At the GGA-PBE level, the (110) face of thortveitite (Sc$_2$Si$_2$O$_7$) (15.2-Å-thick slab) shows an electron affinity of 3.08 eV.
According to rev-vdW-DF2, PbSi$_3$C$_3$Sn in R3m has a V/N of 15.2 Å^3/atom.
According to MACE-MPA-0 (machine-learned potential), SrCaNi$_4$As$_4$ in C2/m has a V/N of 17.2 Å^3/atom.
According to GGA-PBEsol, the (10-10) surface of hexagonal-diamond Ge in P63/mmc (13.9 Å film, hydrogen-capped) has a calculated band gap E$_g$ of 0.42 eV.
At the DFT-LDA level, the (110) ZnSe surface (8.0-Å-thick slab) (remark: doubtful: it includes the strain energy of another functional's geometry) shows a surface formation energy of 0.52 J/m^2. Measurements on it find a surface energy of 0.6 J/m² ((110) face, fracture energy, fracture experiments).
According to MS2, Mo$_2$GaC MAX phase has a density of states within about 0.4 eV of the Fermi energy of 0.581 states/eV per atom.
According to r²SCAN, the (111) surface of L12 Cu3Au in Pm-3m (8.6 Å film) has a calculated band gap E$_g$ of 0.00 eV. As measured, bulk Cu3Au (Pm-3m) has a band gap of 0 eV (a metal, no gap).
At the GGA-PBEsol level, the (11-20) HfTaNbC$_3$ surface in P3m1 (8.0-Å-thick slab) shows a ⟨d$_{NN}$⟩ of 2.147 Å, a height difference between the highest and lowest nuclei in the film of 6.325 Å and a shortest nearest-neighbor distance of 2.067 Å.
According to GGA-PBEsol, TaWMoP$_3$ in Pm has a calculated band gap E$_g$ of 0.00 eV.
According to HSE06@PBE, the (001) surface of Na2Be2O3 in P21/c (7.4 Å film) has an E$_{vac}$ − E$_{VBM}$ of 5.96 eV.
According to vdW-DF-cx, the (11-20) Ni$_4$InSb surface in P-6m2 (4.2-Å-thick slab) has an electron work function of 4.44 eV.
At the GGA-PBE level, the (001) surface of ZrGeO4 in I41/a (10.5 Å film) shows an E$_{vac}$ − E$_{VBM}$ of 7.50 eV.
According to GGA-PBE, a neutral Te interstitial in ZnMgSeTe in P3m1 (36 atoms/cell) has a calculated widest gap in the density of states around E$_F$ of 0.671 eV and a calculated HOMO-LUMO gap of 0.671 eV.
According to RPBE, LaMnSi$_2$ in Cmcm has a total magnetic moment per atom of 0.48 μB per atom. Experimentally, LaMnSi2 (Cmcm) has a saturation moment per atom of 0.45 μB (powder, 4.2 K, magnetisation extrapolated to infinite field).
At the WC level, the (001) ZnSiO$_3$ surface in C2/m (11.0-Å-thick slab) shows an electron affinity of 4.65 eV.
At the DFT-LDA level, a (100) film of W3Ge2Si4 (about 12 Å thick ({112} on the underlying tetragonal axes)) shows a calculated band gap E$_g$ of 0.00 eV.
At the PBE+D3(BJ) level, neutral antisite Ga on the Se sublattice in beta-GaSe (32 atoms/cell) (remark: doubtful: the moment doesn't fit the electron count, so bands are partly filled on this k-mesh) shows a total spin magnetic moment of the cell of 0.778 Bohr magnetons and a maximum local spin moment of 0.111 Bohr magnetons.
According to r²SCAN, SrAg$_4$Sb$_2$ in R-3m has a cell length a of 4.748 Å and a c-axis lattice parameter of 25.36 Å. Experimentally, SrAg4Sb2 (R-3m) has a = 4.74, c = 25.029 Å (295 K, diffraction).
At the GGA-PBE level, the (0001) Ni$_2$In$_3$ surface in P-3m1 (16.1-Å-thick slab) shows an electron work function of 4.16 eV.
At the GGA-PBEsol level, CoNiGe$_2$Si$_2$ in R-3m shows a density of states within about 0.2 eV of the Fermi energy of 0.203 states/eV per atom.
At the PBE+D3(BJ) level, Sb$_8$TeSe$_4$S$_7$ in Pm shows a crystal density of 5.413 g/cm3, a ⟨d$_{NN}$⟩ of 2.598 Å, a cell length a of 11.06 Å, a lattice parameter b of 3.916 Å, a c-axis lattice parameter of 11.63 Å and a lattice parameter β (conventional cell) of 90.08 deg.
At the GGA-PBE level, a neutral As vacancy in Nb2AsP in Imm2 (36-atom cell, from the pure elements) shows a formation energy E$_f$ of 3.72 eV.
At the vdW-DF-C09 level, a neutral Zn vacancy (site 2 of 3) in HgZnS2 in P3m1 (36-atom cell) (remark: doubtful: the moment doesn't fit the electron count, so bands are partly filled on this k-mesh) shows a total spin magnetic moment of the cell of 1.556 Bohr magnetons and a maximum local spin moment of 0.281 Bohr magnetons.
At the GGA-PBE level, the (010) BiSbSTe$_2$ surface in C2/m (4.2-Å-thick slab) shows an E$_{vac}$ − E$_{VBM}$ of 5.08 eV.
At the r²SCAN+D3(BJ) level, the (010) InGaAlP$_3$ surface in Cm (5.9-Å-thick slab) shows an E$_{vac}$ − E$_{VBM}$ of 5.71 eV.
According to PBE0, pyrochlore Sn$_2$Ta$_2$O$_7$ has a calculated band gap E$_g$ of 2.98 eV.
According to PBE0@PBE, the (110) surface of ZnO in F-43m (4.9 Å film) has an E$_{vac}$ − E$_{VBM}$ of 7.81 eV. When ZnO (P63mc) is measured, the ionisation energy is 7.82 eV (photoemission threshold).
At the PET-OMat-S (machine-learned potential) level, Rb$_2$SbCl$_6$ in Fm-3m shows a V/N of 32.0 Å^3/atom. Experiment gives it a volume of 28.96 Å³/atom (293 K, diffraction).
According to GGA-PBE, a neutral W vacancy in ZrWS$_3$Se in P3m1 (24 atoms/cell) has a density of states within about 0.4 eV of the Fermi energy of 0.533 states/eV per atom.
At the HSE level, the (10-10) PbS surface in P6$_3$mc (3.6-Å-thick slab) shows an E$_{vac}$ − E$_{VBM}$ of 4.59 eV. Experimentally, PbS (Fm-3m) has an ionisation energy of 5 eV (photoemission threshold).
At the r²SCAN level, TiCoSi in Pnma (remark: doubtful: it includes the strain energy of another functional's geometry) shows an E$_{form}$ of -0.77 eV per atom.
At the WC level, NaIn$_2$ in P6/mmm shows a density of states within about 0.4 eV of the Fermi energy of 0.399 states/eV per atom.